Simulation summary

Calculations on MnCu₂SiSe₄ (space group I-42m) with PBEsol yield an elastic stiffness coefficient c44 of 31.18 GPa, a maximum site-projected spin moment of 4.166 Bohr magnetons, a VRH Poisson's ratio of 0.352, a longitudinal sound velocity v_l (polycrystalline) of 4.455 km s⁻¹, an aggregate shear-wave velocity V_S of 2.127 km s⁻¹ and an elastic Debye temperature θ_D of 258.1 K.
With r2SCAN, we obtain for Ga₂Na₂Se₃Te (space group C2) a computed E_g of 2.30 eV.
With PBEsol, we obtain for SnAg₈Ge₃ (space group P1) a mean density of states in a window of roughly ±0.4 eV centred on E_F of 0.333 states/eV per atom, a highest zone-center phonon frequency of the computed cell of 153.0 1/cm and a ΔE_mix vs. C2/m Ag₂Sn and C2/m Ag₂Ge of 0.708 meV per atom.
With SevenNet-0 (machine-learned potential), we obtain for HfZr2Ni (space group P4/mmm) a bulk elastic modulus of 111 GPa.
Calculations on GaIn₃SbAs₃ (space group Amm2) ((100) in-plane biaxial strain of +2.4%) with r2SCAN yield a lattice parameter a of 4.269 angstrom, a lattice constant b of 8.841 angstrom, a lattice parameter c of 12.53 angstrom, a ρ_calc of 5.343 g/cm^3, a nearest-neighbor distance averaged over all atoms of 2.610 angstrom and a distance from indium to the closest atom in its first coordination shell of 2.659 angstrom.
With r2SCAN+D3(BJ), we obtain for SiGeCl₄ (space group Pmn2₁) a lowest ω_opt(Γ) (< 0 if imaginary) of 14.35 1/cm.
With PET-OMat-S (machine-learned potential), we obtain for Al₃CuAg₂ (space group Cmmm) a lowest ω_opt(Γ) (< 0 if imaginary) of 61.11 1/cm.
With MACE-MPA-0 (machine-learned potential), we obtain for RbB₂NbO₆ (space group R-3) (remark: doubtful) a bulk elastic modulus of 58 GPa.
With vdW-DF-C09, we obtain for CuHg2InSe4 (space group I-4) (+1% biaxial strain in the (001) plane) an E(ε) − E(0) of 0.186 meV per atom and an average in-plane stress (tensile positive) of 0.371 GPa.
With PBEsol, we obtain for GaInSTe (space group Pm) a harmonic mean of the directional hole effective masses of 0.662 m_e, a G_H of 17.19 GPa, a Hill-averaged Young's modulus of 42.41 GPa, a VRH Poisson's ratio of 0.234 and a longitudinal sound velocity v_l (polycrystalline) of 2.988 km s⁻¹.
With HSE06, we obtain for In₈Au₂PdNi (space group I4/mmm) (at the lattice parameters of NiPdAu₂Sn₈) a computed E_g of 0.00 eV.
With DD-RSH-CAM, we obtain for BiGaO3 (space group R3c) (on the lattice of BiAlO3) a computed E_g of 4.69 eV.
Calculations on Cd₃MgS₄ (space group R3m) with r2SCAN+D3(BJ) yield a mean atomic volume of 24.3 Å^3/atom.
With HSE06, we obtain for HfNbSi2As2 (space group P4mm) a mean density of states in a window of roughly ±0.2 eV centred on E_F of 0.197 states/eV per atom.
With HSE06, we obtain for Sc₆TeS₁₂ (space group R-3) a mean atomic volume of 20.7 Å^3/atom.
Calculations on BaZn2Al (space group R-3m) with PET-MAD-S 1.6 (machine-learned potential) (remark: without LO-TO splitting) yield a highest phonon wavenumber at q = 0 (without LO–TO splitting) of 289 1/cm.
Calculations on ZrTi₄N₄ (space group I4/m) with SevenNet-l3i5 (machine-learned potential) yield an elastic stiffness coefficient c44 of 121.3 GPa, a VRH Poisson's ratio of 0.265, a longitudinal sound velocity v_l (polycrystalline) of 8.594 km s⁻¹, an aggregate shear-wave velocity V_S of 4.858 km s⁻¹ and an elastic Debye temperature θ_D of 720.0 K.
Calculations on AuAgCs₃Cl₂Br₃ (space group I4mm) with optB88-vdW yield an enthalpy of formation of -1.41 eV/atom.
Calculations on Ge₅S₂Se₂Te (space group R3m) with PET-OMat-S (machine-learned potential) (remark: without LO-TO splitting) yield a highest phonon wavenumber at q = 0 (without LO–TO splitting) of 251 1/cm.
Calculations on In4AlPAs4 (space group R3m) (-3% uniaxial strain along [11-20], other dimensions held) with HSE06 yield a computed E_g of 0.95 eV.
Calculations on Ga₂Ni₂MgLa (space group P-3m1) with r2SCAN yield a lowest ω_opt(Γ) (< 0 if imaginary) of 96.69 1/cm.
Calculations on Hf₃CdN₄ (space group Pm-3m) with LDA yield a mean atomic volume of 11.5 Å^3/atom.
In the lab, unstrained La2CuO4 (Cmce) shows a density of 7.03 g/cm³ (single crystal, annealed in N2). In the lab, unstrained La2CuO4 (tetragonal K2NiF4 type, I4/mmm) shows a = 3.778, c = 13.093 Å. Calculations on T′-lanthanum cuprate (space group I4/mmm) ((001) in-plane biaxial strain of +1%) with r2SCAN yield a lattice parameter a of 4.031 angstrom, a lattice parameter c of 12.54 angstrom, a ρ_calc of 6.604 g/cm^3, a nearest-neighbor distance averaged over all atoms of 2.225 angstrom, a distance from copper to the closest atom in its first coordination shell of 2.016 angstrom and a longest Cu bond length in the first coordination shell of 2.016 angstrom.
With vdW-DF-cx, we obtain for tantalum disilicide (TaSi₂) (space group Cmcm) a mean density of states in a window of roughly ±0.2 eV centred on E_F of 0.418 states/eV per atom.
Experiment gives ZnIn2S4 (R3m) an optical gap of 2.99 eV (from a fit that assumes a direct allowed transition, at 91 K, by optical absorption, on a single crystal). Calculations on rhombohedral ZIS (space group R3m) ((0001) in-plane biaxial strain of +1.5%) with rVV10 (remark: doubtful: the gap is so narrow that the bands may be crossed or inverted) yield a computed minimum direct energy gap of 0.070 eV.
With optB86b-vdW, we obtain for PtPdTi₆ (space group Pm-3) an enthalpy of formation of -0.51 eV/atom.
Measurements on unstrained WO3 (P21/c) find a smallest direct gap of 3.5 eV (direct optical gap, photoelectrochemical). Calculations on tetragonal WO3 (space group P4/ncc) (+1.5% uniaxial strain along [110]) with DSH yield a computed minimum direct energy gap of 2.680 eV.
With PBEsol, we obtain for CaNi4O8 (space group R-3m) a mean atomic volume of 11.7 Å^3/atom.
Calculations on copper(I) nitrate (CuNO₃) (space group R-3c) with PBEsol yield a computed minimum direct energy gap of 0.503 eV.
With PBEsol, we obtain for TiHf₄Sc (space group Amm2) ((100) in-plane biaxial strain of +2.4%) a mean density of states in a window of roughly ±0.2 eV centred on E_F of 0.740 states/eV per atom, an E(ε) − E(0) of 14.10 meV per atom and an average in-plane stress (tensile positive) of 4.333 GPa.
Calculations on GaBNP (space group P3m1) ((0001) in-plane biaxial strain of -3.6%) with WC yield a harmonic mean of the directional hole effective masses of 0.399 m_e.
With HSE06, we obtain for AlGa₃N₂SbP (space group Cm) an enthalpy of formation of -0.11 eV/atom.